Computed values

ferroelectric LiNbO₃ (R3c) | PBEsol | bulk elastic modulus: 113 GPa; vs experimental value: bulk modulus 112 GPa
Pb₅Ge₃O₁₁ (P3) | LAK | E_form: -1.65 eV atom⁻¹
zero-dimensional perovskite Cs₄PbBr₆ | r²SCAN0 | atomic volume: 43.5 Å³/atom; vs experimental value: volume 42.74 Å³/atom (293 K, diffraction)
wolframite-type MgMoO₄ (P2/c) | LDA (remark: of the electrons alone, at long wavelengths) | refr. index: 2.22 | refractive index anisotropy (Δn): 0.279; vs experimental value: MgMoO4 (C2/m): refractive index 1.83 (powder, at 589 nm, middle principal value, grain immersion in white light)
CsMnBr₃ (P6₃/mmc) | revTPSS (remark: in its own antiferromagnetic order) | net magnetization: 0.00 Bohr magnetons per atom
ReCl₃ (R3̄m) | revPBE+D3 | computed band gap E_g: 0.83 eV
hexagonal La₂O₂S (P3̄m1), single point on the r2SCAN geometry | DD-RSH-CAM with spin-orbit coupling | computed smallest direct gap: 5.13 eV
ferruccite (NaBF4) (Cmcm) | vdW-DF-cx | unit-cell parameter a: 6.921 Å | unit-cell parameter b: 6.265 Å | lattice constant c: 6.926 Å; vs experimental value: a = 6.837, b = 6.262, c = 6.792 Å (diffraction, on the paper's own axes)
Zn₂P₂S₆ (C2/m) | HSE06 | computed smallest direct gap: 3.66 eV
Ba₈Sn₄S₁₅ (Pca2₁) | BLYP (remark: it relaxed far from the starting structure) | unit-cell parameter a: 29.718 Å | unit-cell parameter b: 8.982 Å | lattice constant c: 26.119 Å
CoBr2 (P-3m1) | r²SCANh | C33: 12.1 GPa | C44: 3.2 GPa | C66: 22.5 GPa
α-FeP4 (P21/c) | r2SCAN | unit-cell parameter a: 4.617 Å | unit-cell parameter b: 13.648 Å | lattice constant c: 6.998 Å | β: 101.54 °